Computed values

GaMo4GeC2 (No. 187), uniaxial strain ∥ [0001]: -1.5%; r2SCAN; a-axis length: 3.128 Å; unit-cell edge length c: 12.54 Å; volumetric mass density: 8.599 g/cm³; mean NN distance: 2.268 Å; shortest Ge–neighbor distance in the first coordination shell: 2.670 Å; longest Ge bond length in the first coordination shell: 2.670 Å
Ag2SiTe3 (No. 44); PET-MAD-S 1.6 (machine-learned potential); atomic volume: 31 A^3/atom
Ge2BiSc3Te8 (No. 6), uniaxial strain ∥ [010]: +1.5%; r²SCAN+rVV10; atomic volume: 31 A^3/atom
GaMoF6 (No. 225); PBEsol; maximum local spin moment: 2.546 Bohr magnetons
SnCuHf (No. 189); PET-OMat-S (machine-learned potential); Debye temperature from elastic constants: 269.9 K
BiPbAsSe5 (No. 2); r2SCAN; formation energy: -0.3 eV atom⁻¹
WMoNb2Se8 (No. 6), (001) biaxial strain, ε = +2%; rev-vdW-DF2; atomic volume: 22 A^3/atom
Sn2Cr (No. 70); r2SCAN; atomic volume: 19 A^3/atom [experimental value: volume = 19.68 Å³/atom (diffraction)]
Sr3WO6 (C2/m), +1% biaxial strain in the (010) plane; HSE06; CBM effective mass: 0.92 m_e
C5H8Cl8Nb2O5 (No. 14); DD-r²SCANH; theoretical minimum vertical band gap: 4.912 eV
HfSe2 (No. 29); PBEsol; atomic volume: 22 A^3/atom
SrZn2O3 (Immm); WC; CBM effective mass: 0.27 m_e
HoOF (R-3m); PBEsol+SOC; maximum local spin moment: 3.738 Bohr magnetons; magnitude of the largest atomic orbital magnetic moment: 3.516 Bohr magnetons
alpha-PbCsCl3, (001) biaxial strain, ε = -0.5%; PBEsol; atomic volume: 35 A^3/atom [experimental value: unstrained PbCsCl3 (Pm-3m): volume = 35.22 Å³/atom (diffraction)]
Hf4Pd4TlInSb2 (I-4); PBEsol; theoretical minimum vertical band gap: 0.359 eV
Pb3Cl4Br2 (No. 164); PBEsol; atomic volume: 29 A^3/atom
Fe3YCa2O8 (No. 123); PET-OMat-S (machine-learned potential); bulk modulus K: 131 GPa
GaZn2LiS4 (No. 121); WC; CBM effective mass: 0.21 m_e
In2AgSn2Co3 (No. 160); r²SCAN+rVV10; density of states within about 0.2 eV of the Fermi energy: 0.617 states/eV per atom; spin polarisation of the electronic states near the Fermi level: -35.63 %; maximum local spin moment: 1.348 Bohr magnetons
AgK2Cs3Sb2 (No. 166); MACE-MPA-0 (machine-learned potential); atomic volume: 42 A^3/atom
NbCrN2 (No. 8); PBEsol+DMFT; largest screened d-shell local moment in the paramagnetic phase: 2.593 Bohr magnetons; maximum equal-time d-shell moment: 2.872 Bohr magnetons
GaSnBr5 (No. 71); SevenNet-l3i5 (machine-learned potential); formation energy: -0.7 eV atom⁻¹
Pb3Cd2Se5 (R-3m), +1% uniaxial strain along [11-20]; PBEsol; atomic volume: 26 A^3/atom
Hf5ZrZn2O2 (Amm2), at 16 GPa; optB86b-vdW; theoretical E_gap: 0.0 eV